PbMgO2 (space group P4/nmm, #129)
functional: SevenNet-l3i5+D3(BJ) (machine-learned potential)
enthalpy of formation: -1.6 eV atom⁻¹

ThPb (space group R-3m, #166), (11-20) facet, 8.7 Å film
functional: LDA
remark: doubtful: it includes the strain energy of another functional's geometry
specific surface energy: 1.1 J m-2

Pb3Cd2Se5 (space group C2/m, #12), (0 1 0) facet, 9.0 Å film
functional: HSEsol
calculated direct band gap: 1.826 eV

GeC (space group P-6m2, #187), neutral C(Ge), 36-atom cell, Ge-rich
functional: LDA
remark: doubtful: it includes the strain energy of another functional's geometry
energy of formation: 1.7 eV

MgCd2ZnS2O2 (space group Amm2, #38), N(S) (next to 2 Zn), 1 in 8
functional: PBE
calculated max. energy gap near E_F: 0.877 eV
calculated energy gap between occupied and unoccupied states: 0.000 eV

NbMo2 (space group P-3m1), neutral Nb-on-Mo antisite, 27-atom cell
functional: PBEsol
average outward displacement of the defect's nearest neighbors: 0.021 Å
largest host-atom relaxation distance: 0.025 Å

tetragonal LiBO2, (1 1 0) facet, 7.4 Å film
functional: PBEsol+D3
remark: doubtful: it includes the strain energy of another functional's geometry
specific surface energy: 1.4 J m-2

NiO (space group R-3m)
functional: r2SCAN
largest atomic spin magnetic moment: 1.556 Bohr magnetons
expt.: ordered moment 1.94 μB (for Ni, 2 K, neutron powder diffraction)

VW2, (001)-oriented film, about 13 Å thick ({110} on the underlying cubic axes), with Cr for the outermost W
functional: WC
N(E) within ~0.2 eV of E_F: 0.891 states/eV per atom

TaC (space group P6_3mc, #186), neutral C(i), 32-atom cell
functional: PBEsol
N(E) within ~0.4 eV of E_F: 0.343 states/eV per atom

Ag, (0001) film, about 14 Å thick, with Fe for the outermost Ag
functional: PBE
E_vac − E_F: 4.2 eV

MgCdZn2O4 (space group P3m1, #156)
functional: HSE06@PBE
calculated bandgap: 2.0 eV

InAuS3 (space group Cc)
functional: PBE
CBM effective mass: 0.82 mₑ

hexagonal CuS, Sb(Cu) (3-fold site), 16.7% Sb
functional: LDA
remark: doubtful: the cell's symmetry or starting geometry may have kept it from a lower structure
N(E) within ~0.4 eV of E_F: 0.448 states/eV per atom

In3GaSe3S (space group P3m1, #156), Cd(Ga), under -1.6% of biaxial strain in the (0001) plane (on the ordered crystal's own axes), 1 in 4
functional: PBE+D3(BJ)
remark: doubtful
ΔE_sub: 0.9 eV

chalcopyrite CuInS2, (1 1 0) facet, 9.9 Å film
functional: PBEsol+U
electron affinity χ: 4.6 eV
expt.: CuInS2 (chalcopyrite, I-42d): electron affinity 4.04 eV

GaBP2 (space group P3m1, #156)
functional: PBEsol
remark: doubtful
average high-frequency dielectric constant: 10.50
directionally averaged long-wavelength refractive index: 3.241

TaTi3Si4 (space group Pmmm)
functional: PBEsol
lattice parameter a: 3.555 Å
lattice parameter b: 4.316 Å
c: 7.558 Å

Ba2CdAs2 (space group Cmc21)
functional: PBEsol
lattice parameter a: 4.556 Å
lattice parameter b: 17.18 Å
c: 8.033 Å
density: 5.674 g/cm³
mean nearest-neighbour distance: 2.929 Å
shortest interatomic contact: 2.721 Å
expt.: a = 4.592, b = 17.405, c = 8.053 Å (150 K, diffraction, on the paper's own axes)

TaN (space group P6_3/mmc, #194), neutral V(Ta), 36-atom cell
functional: r2SCAN
N(E) within ~0.4 eV of E_F: 0.204 states/eV per atom

GeTi2VO8 (space group Cmm2, #35), neutral Ge(Ti) (site 2 of 2), 24-atom cell
functional: PBE
average outward displacement of the defect's nearest neighbors: -0.038 Å
largest host-atom relaxation distance: 0.051 Å

Sr2VO4, (001)-oriented film, about 13 Å thick, with Ca for the outermost Sr
functional: PBEsol
mean nearest-neighbour distance: 2.076 Å
thickness between the outermost atoms: 10.18 Å
nearest-neighbour separation between a substitutional atom and the host film: 2.476 Å

FeCo2Pt3 (space group P4/mmm, #123)
functional: PBEsol
net spin moment: 1.3 μB/atom

Hf2TiGeO8 (space group Cm, #8), neutral V(Hf) (site 1 of 2), 36-atom cell
functional: PBE
calculated energy gap between occupied and unoccupied states: 0.000 eV

Cs3SF (space group Pm-3m)
functional: PBE
calculated bandgap: 1.9 eV

PdAs2 (space group I4/mmm, #139), two-dimensional (2D) nanosheet, 1 layer
functional: PBE+D3(BJ)
E_vac − E_F: 4.4 eV

CaIn2P2 (space group P6_3/mmc, #194), (11-20) facet, 4.0 Å film
functional: PBEsol
specific surface energy: 0.7 J m-2

Zr2VN3 (space group P-3m1, #164)
functional: PBE
remark: doubtful
N(E) within ~0.4 eV of E_F: 0.539 states/eV per atom

Cd2SnO4 (space group Pbam, #55), (0 1 0) facet, 14.9 Å film
functional: PBEsol
electron affinity χ: 5.4 eV

RbSn2AsBr2 (space group P-6m2, #187), S(Br), 1 in 8
functional: LDA
remark: doubtful: it includes the strain energy of another functional's geometry
ΔE_sub: 1.3 eV

TaSi3Ge4 (space group P-43m, #215)
functional: LDA
lattice parameter a: 5.607 Å

PdTa2S2Se4 (space group C2/m, #12), two-dimensional (2D) nanosheet, 1 layer
functional: PBE+D3(BJ)
energy of cleavage: 0.5 J m-2